Computed values

* Li2GeF6 (P321): r2SCAN cell volume per atom 10.3 Å³ per atom; vs measured: volume 10.48 Å³/atom (diffraction)
* Na3HoSi2O7 (P6_3/m, no. 176): r2SCAN cell volume per atom 13.4 Å³ per atom; vs measured: volume 13.59 Å³/atom (294 K, diffraction)
* La2Pd4GaSn (P-3m1, no. 164): r2SCAN cell volume per atom 21.4 Å³ per atom
* NaGa(CO3)2 (R-3, no. 148): r2SCAN cell volume per atom 10.1 Å³ per atom
* Sc2HfAgN (P4/mmm, no. 123): r2SCAN cell volume per atom 17.1 Å³ per atom
* Li2Ca2P6O18·8H2O (P-1): r2SCAN cell volume per atom 10.1 Å³ per atom
* Tm2H4Se (R-3m): r2SCAN cell volume per atom 11.8 Å³ per atom
* HoHg (Pm-3m): r2SCAN cell volume per atom 24.7 Å³ per atom; vs measured: volume 24.23 Å³/atom (diffraction)
* Hf2PdPt3 (P4mm, no. 99): r2SCAN cell volume per atom 17.1 Å³ per atom
* La4SbP2O (Cmcm, no. 63): r2SCAN+rVV10 cell volume per atom 27.8 Å³ per atom
* Cs3Ba2UTe6 (C2/m, no. 12): r2SCAN+rVV10 cell volume per atom 44.9 Å³ per atom
* Y2Ga (Pnma, no. 62): r2SCAN cell volume per atom 26.7 Å³ per atom
* Y12Ni6Ag (Im-3, no. 204): r2SCAN cell volume per atom 24.0 Å³ per atom
* C10H10N12NiO2 (P21/c): r2SCAN+rVV10 cell volume per atom 9.6 Å³ per atom
* Ba2RhO4 (I4/mmm, no. 139): r2SCAN cell volume per atom 15.3 Å³ per atom
* Nb5VW2 (I4/mmm, no. 139): r2SCAN cell volume per atom 17.0 Å³ per atom
* Ag5SiS4 (Pmmn): r2SCAN cell volume per atom 21.7 Å³ per atom
* Ti2ON (P4/mmm, no. 123): r2SCAN cell volume per atom 9.6 Å³ per atom
* Li2Ta2O3F6 (P3_121, no. 152): r2SCAN cell volume per atom 14.6 Å³ per atom
* Rb10Se4S (I4/m): r2SCAN+rVV10 cell volume per atom 41.5 Å³ per atom
* Ca3Mn2N4 (Pnna, no. 52): r2SCAN cell volume per atom 13.6 Å³ per atom
* Pt7CuBi2Sb2 (I4/mmm, no. 139): r2SCAN cell volume per atom 20.6 Å³ per atom
* Fe3Co5 (Imm2, no. 44): r2SCAN cell volume per atom 11.3 Å³ per atom
* C22H32N2O11 (P1, no. 1): r2SCAN+rVV10 cell volume per atom 8.6 Å³ per atom